Calculated properties

cubic rubidium manganese trifluoride by MS2 => magnetic moment per atom 0.00 μB per atom
rhombohedral AgNi3Li3O8 (space group R-3m, #166) by GGA-PBE => magnetic moment per atom 0.19 μB per atom
FeCoNi (space group Imm2) by GGA-PBEsol => magnetic moment per atom 1.59 μB per atom [measured: Fe0.3333Co0.3333Ni0.3333 (alloy, Fm-3m): saturation moment per atom = 1.7 μB (5 K, SQUID magnetometry)]
monoclinic lithium iron(III) pyrophosphate (LiFeP2O7) (space group P2_1, #4), ε_biax = +3% in the (001) plane by PBE+U => magnetic moment per atom 0.45 μB per atom
WFe2 (space group P63/mmc) by rSCAN => magnetic moment per atom 1.53 μB per atom
B2 HfCo (space group Pm-3m, #221) by LAK (remark: not the ground state; doubtful) => magnetic moment per atom 0.48 μB per atom
cubic TlMn2V (space group Fm-3m, #225) by BLYP (remark: doubtful) => magnetic moment per atom 1.12 μB per atom
orthorhombic NiPtCoCu (space group Pmmm, #47) by GGA-PBEsol => magnetic moment per atom 0.67 μB per atom
rhombohedral Ni3Cr (space group R-3m, #166), ε_biax = -3.6% in the (0001) plane by GGA-PBEsol => magnetic moment per atom 0.29 μB per atom
tetragonal Pb3ZnMn2Sr2 (space group I4mm, #107) by GGA-PBE => magnetic moment per atom 0.81 μB per atom
MnFeCo6 (space group P4/mmm), +0.8% biaxial strain in the (110) plane by GGA-PBEsol (remark: doubtful) => magnetic moment per atom 0.93 μB per atom
CoC2N2S2, isolated sheet by GGA-PBE => magnetic moment per atom 0.14 μB per atom
cubic perovskite strontium cobaltite (space group Pm-3m, #221), ε_biax = -2.4% in the (001) plane by SCAN => magnetic moment per atom 0.53 μB per atom [measured: SrCoO3 (Pm-3m): net moment = 0.5 μB/atom (on a bulk sample)]
Ni2CdCl6, isolated sheet by vdW-DF2 => magnetic moment per atom 0.44 μB per atom
BeMnAsCl (space group Cm), on the lattice of BeMnPCl by LDA => magnetic moment per atom 0.00 μB per atom
Mn3Ag2Cu5 (space group P4/mmm), +0.8% biaxial strain in the (001) plane by GGA-PBEsol => magnetic moment per atom 1.10 μB per atom
tetragonal ordered FeSe0.25Te0.75 (space group P4mm, #99) by rev-vdW-DF2 => magnetic moment per atom 0.95 μB per atom
tetragonal Pb2MnSr (space group P4/nmm, #129) by HSE => magnetic moment per atom 0.00 μB per atom
CdCoSeTe (space group Cm), on the lattice of CdMnSeTe by HSE => magnetic moment per atom 0.00 μB per atom
tetragonal AlCo2Ti (space group P4/mmm, #123), uniaxial strain ε = -3% along [001] by GGA-PBEsol => magnetic moment per atom 0.15 μB per atom [measured: unstrained AlCo2Ti (L2_1 Heusler, Fm-3m): saturation moment per atom = 0.185 μB]
tetragonal VBa2Ge2O8 (space group P4bm, #100) by PBE+U => magnetic moment per atom 0.08 μB per atom
FePtNi2 (space group Pmm2), -0.75% uniaxial strain along [100] by LAK => magnetic moment per atom 1.33 μB per atom
orthorhombic AgGdSiO4 (space group Pnma, #62) by PBE+U => magnetic moment per atom 1.00 μB per atom
monoclinic vanadium(III) oxyfluoride (VOF) (space group P2_1/c, #14) by revTPSS => magnetic moment per atom 0.67 μB per atom
cubic TiNiF6 (space group Fm-3m, #225) by r²SCAN => magnetic moment per atom 0.25 μB per atom
colquiriite-type CrCaLiF6, sheared by +2.25% between the [1-100] and [0001] axes by PBEsol+U => magnetic moment per atom 0.33 μB per atom
Co4MgGe (space group P-6m2) by GGA-PBE => magnetic moment per atom 0.65 μB per atom
cubic CoRh (space group Fd-3m, #227) by GGA-PBE => magnetic moment per atom 1.12 μB per atom
monoclinic GaCr2VO6 (space group C2, #5) by PBE+U => magnetic moment per atom 0.00 μB per atom
NaGdGa6 (space group P4/mmm), -1.5% biaxial strain in the (110) plane by GGA-PBE => magnetic moment per atom 0.88 μB per atom
Cr5P4I4 (space group P3m1), +3% biaxial strain in the (0001) plane by r²SCAN => magnetic moment per atom 1.07 μB per atom
monoclinic Cr2Ta5WN8 (space group C2/m, #12) by r²SCAN (remark: doubtful: the run may have ended in a false, metastable or unconverged electronic or spin state) => magnetic moment per atom 0.00 μB per atom